Computed values

compound  symmetry  experiment  functional  result
PaNpO4  P4/mmm  -  r2SCAN  magnetisation 0.57 T; spin polarisation at Fermi level 96 %
titanium vanadium oxide TiVO<sub>4</sub>  Cm, monoclinic  -  r2SCAN+U  magnetisation 0.17 T
CrNpOSe<sub>2</sub>  C2/m, monoclinic  -  r2SCAN  magnetisation 0.89 T; spin polarisation at Fermi level 100 %
rubidium titanium bromide RbTi<sub>2</sub>Br<sub>6</sub>  C2/m, monoclinic  -  r2SCAN+U+rVV10  magnetisation 0.12 T
Ti-Cr-Ru compound Ti<sub>5</sub>CrRu<sub>4</sub>  P4/mmm, tetragonal  -  r2SCAN  magnetisation 0.12 T; spin polarisation at Fermi level -50 %
MnBe12  I4/mmm  -  r2SCAN  magnetisation 0.22 T; spin polarisation at Fermi level 3 %
yttrium nickel antimonide Y<sub>4</sub>NiSb  P2<sub>1</sub>/m, monoclinic  -  r2SCAN  magnetisation 0.056 T; spin polarisation at Fermi level 16 %
Mo-Pd-Pt compound MoPd<sub>3</sub>Pt<sub>4</sub>  I4/mmm, tetragonal  -  r2SCAN  magnetisation 0.046 T; spin polarisation at Fermi level 13 %
BrCl<sub>3</sub>CuRb<sub>2</sub>  Aea2, orthorhombic  -  r2SCAN+U+rVV10  magnetisation 0.058 T
Rb2CuV2O4(PO4)2  P21/c  -  r2SCAN  magnetisation 0.043 T
Ti  Cmcm, orthorhombic  -  r2SCAN  magnetisation 0.005 T; spin polarisation at Fermi level -18 %
BNa<sub>3</sub>O<sub>7</sub>PV  P2<sub>1</sub>/m, monoclinic  -  r2SCAN+U  magnetisation 0.15 T
vanadium iron cobalt germanide VFeCoGe  F-43m, cubic  VFeCoGe (alloy, Im-3m): saturation moment per atom = 0.4481 μB (100 K, magnetization isotherm to 3 T)  r2SCAN  magnetisation 0.50 T; spin polarisation at Fermi level 90 %
lanthanum ytterbium niobium oxide La<sub>2</sub>YbNbO<sub>6</sub>  P2<sub>1</sub>/c, monoclinic  -  r2SCAN  magnetisation 0.082 T
Cr-Fe compound CrFe<sub>4</sub>  Fmmm, orthorhombic  -  r2SCAN  magnetisation 1.89 T; spin polarisation at Fermi level 8 %
chromium protactinium zirconium oxide CrPaZrO<sub>6</sub>  P-31c, trigonal  -  r2SCAN+U  magnetisation 0.31 T
Ba6Sn2NS  Fm-3m  -  r2SCAN+rVV10  magnetisation 0.007 T; spin polarisation at Fermi level -25 %
Cr-Fe compound Cr<sub>4</sub>Fe<sub>5</sub>  I4/mmm, tetragonal  -  r2SCAN  magnetisation 1.24 T; spin polarisation at Fermi level 22 %
Sr2US4  Pbam  -  r2SCAN+rVV10  magnetisation 0.13 T
C12H24CoN18O10  P-1  -  r2SCAN+rVV10  magnetisation 0.056 T
AgCrP2Se6  C2  -  r2SCAN+rVV10  magnetisation 0.15 T
lithium lead plutonium bromide LiPbPuBr<sub>6</sub>  P-31c, trigonal  -  r2SCAN+rVV10  magnetisation 0.20 T
K2Li2US4  C2/m  -  r2SCAN  magnetisation 0.11 T
lanthanum indium telluride La<sub>5</sub>In<sub>2</sub>Te<sub>2</sub>  Cmce, orthorhombic  -  r2SCAN+rVV10  magnetisation 0.11 T; spin polarisation at Fermi level 36 %